First-principles data

compound	space group	system	expt.	theory	remark	result
W2Mo2Fe3	P6/mmm	j: 0.4, double counting: fixed, bands: pbesol, kelvin: 600	-	PBEsol+DMFT at 600 K with J = 0.4 eV and a fixed double counting	-	share of the density of states projected onto magnetic ions at the poorer gap edge in dynamical mean-field theory (0 if there is no gap or a wide band sets it) 0.00 %
Cr2NiIn	P21/m	-	-	r2SCAN meta-GGA	-	V/N 15 Å³/atom
α-lithium aluminium hydride	P2_1/c	-	volume 11.47 Å³/atom (diffraction)	r2SCAN meta-GGA	-	V/N 11 Å³/atom
scandium chromite	Pnma	-	-	HSE06 hybrid DFT	-	calculated lowest direct bandgap 4.34 eV
Zr3O	C2/m	-	Zr3O (R-3c): volume 17.83 Å³/atom (diffraction)	r2SCAN meta-GGA	-	V/N 18 Å³/atom
CaMn(PO4)2	C2/m	-	-	r2SCAN+U	-	net magnetization 0.0 Bohr magnetons per atom
calcium nickel nitride	P4/mmm	-	-	r2SCAN meta-GGA	-	ΔHf -0.7 eV atom⁻¹
lead tetraborate	Pmn2_1	-	volume 8.58 Å³/atom (293 K, diffraction)	r2SCANh	-	V/N 9 Å³/atom
TiVS2	P-3m1	-	-	r2SCAN meta-GGA	-	net magnetization 0.0 Bohr magnetons per atom
graphane (CH)	P-3m1	-	-	HSE06 hybrid DFT	-	calculated bandgap energy 4.5 eV
La2CuFeO6	R-3	start: HSE06	-	spin-polarised G₀W₀@HSE06	-	HSE06+G0W0 offset of the lowest empty d level above the conduction band minimum 0.00 eV
LiMnCuGa	F-43m	-	-	r2SCAN meta-GGA	-	net magnetization 1.0 Bohr magnetons per atom
UOs3B	Pm-3m	(111) face	-	DFT (PBEsol)	-	surface energy σ 2.3 J/m2
TaNb2	I4/mmm	(001) face	-	r2SCAN meta-GGA	-	workfunction 3.6 eV
Ta3V	Pnnm	-	-	r2SCAN meta-GGA	-	mass per unit volume 14.31 g/cm^3; energy above the convex hull of competing phases 47 meV per atom; cohesive energy per atom 7.14 eV atom⁻¹; Fermi-level density of states 0.74 per eV per atom
Ir3InB2	P-62m	-	-	r2SCAN meta-GGA	-	mass per unit volume 15.20 g/cm^3; energy above the convex hull of competing phases 6 meV per atom; cohesive energy per atom 6.30 eV atom⁻¹; Fermi-level density of states 0.23 per eV per atom
Zn2Ru2O5	Cmc2_1	-	-	r2SCAN meta-GGA	the magnetic order is undecided	net magnetization 0.0 Bohr magnetons per atom
metaboric acid	P2_12_12_1	-	-	r2SCAN+rVV10	-	bulk modulus 78 GPa
In2GeO2	P2_1	-	-	r2SCAN meta-GGA	-	net magnetization 0.0 Bohr magnetons per atom
gadolinium nickelate	Pnma	-	-	r2SCAN meta-GGA	-	calculated bandgap energy 0.0 eV
BaAg	Cmcm	-	-	r2SCAN meta-GGA	-	net magnetization 0.0 Bohr magnetons per atom
chalcopyrite ZnGeSb2	-	(116) face	-	r2SCAN+D4	-	surface energy σ 0.7 J/m2
NaV4O8	P4_1	-	-	r2SCAN+U	-	net magnetization 0.4 Bohr magnetons per atom
Zn2SnSiN4	I-4	-	-	r2SCAN+rVV10	-	ΔHf -0.6 eV atom⁻¹